Calculated properties

With hybrid DFT (HSE06), we obtain for cubic nickel disulfide (remark: in its own antiferromagnetic order) a magnetic moment per atom of 0.00 μ_B/atom.
With RPBE, we obtain for Ti2CS (P6_3/mmc) a longitudinal sound speed cl of 8.61 km s⁻¹, a transverse sound velocity of 5.27 km s⁻¹ and a θD of 740 K. In the lab, it shows a longitudinal speed of sound of 8180 m/s (polycrystal), a transverse speed of sound of 5248 m/s (polycrystal) and a Debye temperature of 765 K (hexagonal 211 MAX phase, ceramic, calorimetric, specific heat).
Calculations on B1 calcium telluride with PET-MAD, Reuss's bound at 300 K, on a structure that the potential relaxed and DFT didn't yield a K0 of 39 GPa. As measured, it has a bulk modulus of 42 GPa (NaCl type, mean cation polyhedral modulus, equals crystal's by symmetry).
Calculations on α-copper gallium oxide with B3LYP yield an a-axis length of 3.017 Å and a lattice parameter c of 17.242 Å. In the lab, CuGaO2 (R-3m) shows a = 2.977, c = 17.171 Å (delafossite).
Calculations on SrAuSi3 (I4mm) with r²SCANh yield a formation energy from the elements of -0.37 eV/atom.
With r²SCAN0, we obtain for cristobalite-type boron phosphate (I-4) (remark: of the electrons alone, at long wavelengths) a real part of the refractive index of 1.56 and a birefringence of 0.00499. Experiment gives it a refractive index of 1.597 (high-cristobalite type, at 589 nm, mean index) and a size of the birefringence of 0.0052 (at 1014 nm).
Calculations on GaMo4S8 (F-43m) with vdW-DF-cx yield a magnetic moment per atom of 0.08 μ_B/atom.
With vdW-DF3-opt2, we obtain for stannite copper zinc germanium selenide an a-axis length of 5.609 Å and a lattice parameter c of 11.231 Å. Measurements on it find a = 5.606 Å (reported as stannite, Cu/Zn disorder likely, X-ray diffraction).